Q: What does optB88-vdW give for PdGe (palladium monogermanide) (P4/nmm, #129)?
A: The cell volume per atom is 16.7 A^3/atom.
In experiments on PdGe (Pnma), the volume is 15.75 Å³/atom (diffraction).

Task: estimate the Buckingham (force field) result for brookite (titania).
Answer: cell volume per atom 10.6 A^3/atom
Measurements on it find a volume of 10.72 Å³/atom (diffraction).

Task: estimate the PET-MAD-S 1.6+D3(BJ) (machine-learned potential) result for GaInAg2O4 (Pnnm, #58).
Answer: cell volume per atom 13.1 A^3/atom

Q: What does DFT (PBEsol) give for Al4GaP5 (I-4, #82) (under biaxial strain of +1.6% in the (001) plane)?
A: The cell volume per atom is 20.7 A^3/atom.

Task: estimate the DFT-LDA result for Cs3Ag2Cl2Br3 (I4/mmm).
Answer: cell volume per atom 33.3 A^3/atom

Q: What does hybrid DFT (HSE06) give for KRb3Li2Bi2 (Pm)?
A: The cell volume per atom is 40.6 A^3/atom.

Task: estimate the r2SCAN+D3(BJ) result for InS (indium(II) sulfide) (F-43m, #216).
Answer: cell volume per atom 30.0 A^3/atom
As measured, InS (Pnnm) has a volume of 23.29 Å³/atom (diffraction).

Q: What does DFT (PBEsol) give for InScAl3Sb5 (Imm2)?
A: The cell volume per atom is 31.3 A^3/atom.

Q: What does TM give for IrZrLiGe (F-43m, #216)?
A: The cell volume per atom is 15.0 A^3/atom.

Task: estimate the DFT (r2SCAN) result for GeS2 (germanium(IV) sulfide) (I-42d, #122).
Answer: cell volume per atom 24.1 A^3/atom
In experiments on it, the volume is 22.88 Å³/atom (diffraction).

Task: estimate the DFT (r2SCAN) result for Sn2HgPb2S5 (R-3m, #166).
Answer: cell volume per atom 24.6 A^3/atom

Task: estimate the MACE-MPA-0 (machine-learned potential) result for InTi2P (P6_3/mmc, #194).
Answer: cell volume per atom 18.1 A^3/atom

Task: estimate the PET-OMat-S (machine-learned potential) result for Al3AuY3Si2 (P-62m, #189).
Answer: cell volume per atom 19.9 A^3/atom

Task: estimate the hybrid DFT (HSE06) result for NiCu2 (I4/mmm).
Answer: cell volume per atom 11.4 A^3/atom

Q: What does hybrid DFT (HSE06) give for ScYSe2 (R3m, #160)?
A: The cell volume per atom is 22.0 A^3/atom.

Q: What does DFT (PBEsol) give for MnAs2 (Pnnm, #58)?
A: The cell volume per atom is 15.3 A^3/atom.

Task: estimate the CHGNet 0.3.0 (machine-learned potential) result for AgTaO3 (silver tantalate) (R-3c, #167).
Answer: cell volume per atom 12.5 A^3/atom
When AgTaO3 (R3c) is measured, the volume is 12.10 Å³/atom (diffraction).

Task: estimate the hybrid DFT (HSE06) result for Hf2Se (P63/mmc).
Answer: cell volume per atom 20.9 A^3/atom

Task: estimate the hybrid DFT (HSE06) result for LaHgBiO (P4/nmm).
Answer: cell volume per atom 24.1 A^3/atom

Task: estimate the GFN1-xTB (tight binding) result for In5P2As3 (I-4m2, #119).
Answer: cell volume per atom 27.4 A^3/atom

Q: What does HSEsol give for V2Zr2CN (P2/m, #10)?
A: The cell volume per atom is 13.1 A^3/atom.

Q: What does DFT-LDA give for Hg3BeTeS3 (R3m, #160) (uniaxial strain ∥ [1-100]: -0.8%)?
A: The cell volume per atom is 23.3 A^3/atom.

Q: What does DFT (r2SCAN) give for CuScMgP2 (P3m1, #156)?
A: The cell volume per atom is 17.6 A^3/atom.

Q: What does hybrid DFT (HSE06) give for M-type lutetium orthotantalate (C2/c, #15)?
A: The cell volume per atom is 11.9 A^3/atom.
In experiments on LuTaO4 (P2/c), the volume is 11.92 Å³/atom (diffraction).

Task: estimate the DFT (r2SCAN) result for InGa3BAs5 (R3m).
Answer: cell volume per atom 22.1 A^3/atom

Task: estimate the DFT (r2SCAN) result for PtPdAl2 (Fm-3m).
Answer: cell volume per atom 14.3 A^3/atom

Task: estimate the HISS result for Pd2CuSn4 (R-3m).
Answer: cell volume per atom 20.6 A^3/atom

Task: estimate the DFT (PBEsol) result for Al4PtIr3 (Pmmm, #47).
Answer: cell volume per atom 13.6 A^3/atom

Q: What does DFT (PBEsol) give for Pb2GeSSe2 (I4mm)?
A: The cell volume per atom is 25.7 A^3/atom.

Task: estimate the PET-OMat-S (machine-learned potential) result for Ga4In3P4As3 (R3m, #160).
Answer: cell volume per atom 24.5 A^3/atom

Task: estimate the SevenNet-l3i5+D3(BJ) (machine-learned potential) result for Rb2H2S (C2/c, #15).
Answer: cell volume per atom 22.1 A^3/atom

Q: What does DFT (r2SCAN) give for Zn2Ag3Ta (P4/mmm, #123)?
A: The cell volume per atom is 16.1 A^3/atom.